When a (023) slab of InV₂O₅ [Cmcm] is calculated with r²SCAN, the surface energy is 0.84 J/m^2.

We ran HSE on Ag₂HgSiTeSe₃ [Cm] and found that its calculated band gap is 0.81 eV.

When Zn₂SiO₄ [I4̄2d] is calculated with HSEsol, the volume per atom is 11.1 A^3/atom. Experimentally, Zn2SiO4 (R-3) has a volume of 12.46 Å³/atom (diffraction).

We ran r²SCAN+rVV10 on CdZn3Se4 [I-42m] and found that its calculated density is 5.45 g/cm^3, its E_hull (compound itself excluded from the hull) is 7 meV/atom and its cohesive energy is 2.94 eV/atom.